Computed values

compound; space group; expt.; functional; remark; calculated VBM–CBM gap [eV]
Bi2MgTiO6; R3; -; r2SCAN; -; 3.1
ZnMg2S3; No. 9; -; HSE06; -; 4.2
ZnSO4 (zinc sulphate); No. 62; -; HSE06; -; 6.2
LiHC2O2; No. 14; -; HSE06; -; 4.8
elpasolite ScKRb2F6; -; -; HSE06; -; 8.7
AlFe14Ge; No. 221; -; r2SCAN; -; 0.0
Sn3Se4; No. 55; -; HSE06; -; 0.0
Rh7Ba3B2; No. 166; -; r2SCAN; -; 0.0
Ti3La4O12; No. 148; optical gap = 3.9 eV (at an unstated temperature, from a diffuse-reflectance Tauc plot, on a powder); HSE06; -; 4.7
IrV2C; No. 194; -; r2SCAN; -; 0.0
BiCsO2; No. 15; -; HSE06; -; 3.4
CsErSe2; R-3m; -; GW (G₀W₀@r²SCAN); 4f levels left out; 3.3
RhCaSr3O6; No. 167; -; HSE06; -; 1.5
tetragonal cesium azide; No. 140; -; HSE06; -; 5.5
OsLa2B10; No. 55; -; HSE06; -; 0.0
Ti3Sr4O10; No. 139; Ti3Sr4O10 (I4/mmm): band gap = 3.39 eV (film, 49.3 nm, in the basal plane, ellipsometry and reflectivity); DD-r²SCANH with spin-orbit coupling; -; 3.9
FePd5; Cmmm; -; r2SCAN; -; 0.0
Cd2Mg2TeSe3; No. 5; -; r²SCAN+rVV10; -; 2.0
Sr2TeF2; No. 139; -; an optimally tuned hybrid with spin-orbit coupling; -; 4.0
Tl2HgSnSe4; I-42m; band gap = 1.26 eV; r2SCAN; -; 1.0
ZnCd4Te5; No. 82; ZnCd4Te5 (alloy, F-43m): band gap = 1.57 eV (300 K, optical transmission cut-on); HSE06; -; 1.7
BeLiKH4; No. 173; -; HSE06; -; 6.4
pyrite-type PtBi2; Pa-3; band gap = 0 eV (a metal, no gap); r2SCAN; -; 0.0
Cu3PS4 (copper thiophosphate); No. 121; -; HSE06; -; 2.4
TeSe5; C2; -; G0W0 with spin-orbit coupling; -; 1.3
PH4Br (phosphonium bromide); No. 129; -; HSE06; -; 5.3
Na2SiP2; No. 72; -; HSE06; -; 1.6
MoYB4; No. 55; band gap = 0.28 eV (resistivity vs temperature); r2SCAN; -; 0.3
In2Bi2Se5; No. 164; -; HSE06; -; 0.0
CrO2 (chromium dioxide); No. 62; -; HSE06; -; 0.8
InGeS3; P-31m; -; HSE06; -; 2.0
ZnMgSi2P4; No. 82; -; HSE06; -; 2.0